Formula  Symmetry  Case  Functional  Result  experiment
Zr2AgH3  P-3m1  -  r2SCAN  net magnetic moment 0.00 μB per atom  -
Al₃Ga₄Zn₃Ge₃N₁₃  P2₁  -  HSE06  calculated least direct gap 3.60 eV; calculated band gap with spin-orbit coupling 3.60 eV  -
TaAlCaSrO₆  I-4  ion: Mn2+, site: Ca  r2SCAN+U, scaled to measurement  energy of Mn²⁺'s emission from r2SCAN+U 1.80 eV  -
(110) bcc tantalum metal surface  -  -  r2SCAN+rVV10  work function 4.95 eV  work function = 4.8 eV (bcc, (110) face)
PtRaSi  P2₁3  -  r2SCAN  surface energy of the lowest termination of the easiest face 0.69 J/m²; work function of the lowest termination of the easiest face 2.04 eV  -
SnCaSe₂  I4₁/amd  -  r2SCAN+rVV10  density 4.95 g/cm³; energy above competing phases 40 meV/atom; cohesive energy 4.14 eV/atom  -
SrBON  R3c  gap: HSE06, wavelength: 589, thickness: 500  r2SCAN with independent particles and HSE06's gap, at 589 nm  refractive index at 589 nm, if that lies below the direct gap 1.89; birefringence at 589 nm, if that lies below the direct gap 0.115  -
ReLuLaBaSiO₃  P4/nmm  -  r2SCAN  net magnetic moment 0.00 μB per atom  -
(100) AlAsS₄ surface  P2₁/c  -  HSE06, as a correction to r2SCAN+rVV10  ionisation energy by HSE06 at the most stable face 6.85 eV; electron affinity by HSE06 4.07 eV  -
V₁₅IrTiMg₃₁O₇₂  P3  -  r2SCAN  volume 10.0 Å³ per atom  -
(103) Ti₅PtSr₆O₁₈ surface  C2/m  on: cation  r2SCAN  adsorption energy of H2O on a metal or metalloid ion -1.40 eV; adsorption energy of NH3 on a metal or metalloid ion -2.21 eV; adsorption energy of H2O on a metal or metalloid ion less that of NH3 0.81 eV  -
Ta₃IrIn₃Bi₈SbO₂₈  P1  -  HSE06  formation energy -1.66 eV per atom  -
Pb₂Hf₃B₄  P-6m2  -  r2SCAN  net magnetic moment 0.00 μB per atom  -
Bi3InTe6  R3m  -  r2SCAN+rVV10  volume 34.0 Å³ per atom  -
Ag₇Sr₂Se₆  P-31m  -  r2SCAN  shear modulus 14 GPa; Young's modulus 39 GPa  -
Si₁₈S₃₅  P1  -  HSE06  calculated least direct gap 3.22 eV  -
Cs2CuNbTe4  Fddd  -  r2SCAN+rVV10  density 5.00 g/cm³; energy above competing phases 5 meV/atom; cohesive energy 3.63 eV/atom  -
Cu₃Pt₂Na  Cmmm  -  r2SCAN  net magnetic moment 0.00 μB per atom  -
Pa₂CaCO₄  R-3m  -  DD-RSH-CAM with spin-orbit coupling  calculated excess of the least direct gap over the band gap by DD-RSH-CAM 0.00 eV  -
CsAgHfSe3  Cmcm  -  r2SCAN+rVV10  shear modulus 24 GPa; Young's modulus 58 GPa  -
Hf₂LuO₅I  P2₁/c  -  r2SCAN  shear modulus 33 GPa; Young's modulus 83 GPa  -
trirutile-type magnesium bismuthate  -  -  r2SCANh  calculated least direct gap 0.97 eV; density 7.93 g/cm³; energy above competing phases 21 meV/atom  band gap = 1.8 eV (approximate, n-type conducting)
NiSbAsO₄  Pbam  -  r2SCAN+U  net magnetic moment 0.00 μB per atom  -
Cu15Al16Si4O40  Cm  -  r2SCAN+U+rVV10  formation energy -2.46 eV per atom  -
Y3Si  Pnma  -  r2SCAN  calculated band gap 0.00 eV  -
NaCuZnSiS4  I-4  -  r2SCAN  shear modulus 22 GPa; Young's modulus 60 GPa  -
SnTh₄Y₂Se₁₂  P-1  -  r2SCAN+rVV10  volume 25.7 Å³ per atom  -
(311) Cu₁₆Mg₆Si₇ surface  Fm-3m  -  PBEsol  surface energy 1.46 J/m²  -
(001) Ti₂PbO₅ surface  Pmmn  -  r2SCAN  ionization potential 4.90 eV  -
(0001) ThRbS₂ surface  R-3m  -  r2SCAN  surface energy 0.43 J/m²  -
Ti2FeCo3Sn2  Pn-3m  neutral Fe vacancy, Fe-rich  r2SCAN  formation energy -0.14 eV  -
(100) Cu₇SrO₁₂ surface  Im-3  -  r2SCAN  surface energy 1.11 J/m²  -